Calculated properties

BaCaMn2O6 [P-6m2]
functional: PBEsol
remark: not the ground state
largest spin moment on one atom: 2.437 μB

TaN [P63/mmc]
functional: optB86b-vdW
volume: 11 Å³ per atom
experiment: volume 9.89 Å³/atom (diffraction)

C₂SiW [P3m1, #156], -2.4% biaxial strain parallel to (10-10)
functional: PBE
density of states within about 0.2 eV of the Fermi level: 0.359 states/eV per atom
energy relative to the unstrained cell: 20.86 meV/atom
mean in-plane stress, positive in tension: -11.75 GPa

Be₃CdTe₄ [Cm, #8]
functional: PBE+D3(BJ)
hole mass (harmonic mean over directions): 0.364 m_e

SnS₂ (tin disulfide), ultrathin sheet
functional: HSE06
electron affinity: 4.9 eV

ordered In₀.₅Ga₀.₅As₀.₅Sb₀.₅ [P3m1, #156], strained +4.5% in shear between [0001] and [1-100]
functional: HSEsol
calculated smallest direct gap: 0.329 eV

TiO2(B) [C2/m], -1.5% biaxial strain in the (001) plane
functional: PET-OMat-S (machine-learned potential)
volume: 12 Å³ per atom
experiment: unstrained TiO2 (P42/mnm): volume 10.41 Å³/atom (diffraction)

ordered W₀.₅Mo₀.₅Al₅ [P312, #149]
functional: PET-OMAD-S (machine-learned potential)
remark: without LO-TO splitting
highest zone-center phonon frequency: 394 cm⁻¹

ordered Ge₀.₂₅Si₀.₇₅O₂ [C2, #5], uniaxial strain ε = -2.4% along [100]
functional: LDA
calculated smallest direct gap: 4.491 eV

Br₆GdLi₃ [C2/c, #15]
functional: PBE+U
lattice constant a: 7.013 Å
lattice constant b: 12.06 Å
lattice constant c: 13.34 Å
β of the conventional cell: 100.0 °

ordered Ga₀.₇₅Al₀.₂₅As [Amm2, #38]
functional: PET-OMat-S (machine-learned potential)
volume: 24 Å³ per atom

BaMn₂O₅Sr₂ [Immm, #71]
functional: PBE+U
lattice constant a: 3.644 Å
lattice constant b: 4.107 Å
lattice constant c: 21.52 Å

rock-salt lead selenide [Fm-3m, #225]
functional: PBEsol
volume: 28 Å³ per atom
experiment: volume 28.45 Å³/atom (120 K, diffraction)

S₃Se₂TeZn₆ [P3m1, #156]
functional: Stillinger-Weber (force field)
remark: without LO-TO splitting
highest zone-center phonon frequency: 450 cm⁻¹

ordered GaSe₀.₇₅S₀.₂₅, ultrathin sheet
functional: HSE06@PBE
calculated band gap: 2.9 eV

BGe₂Nb [R3m, #160]
functional: PBEsol
density: 6.870 g/cm³
mean distance to the nearest neighbour: 2.372 Å
lattice constant a: 3.192 Å
lattice constant c: 20.46 Å
mean distance from the Nb site to its 3 nearest neighbours: 2.276 Å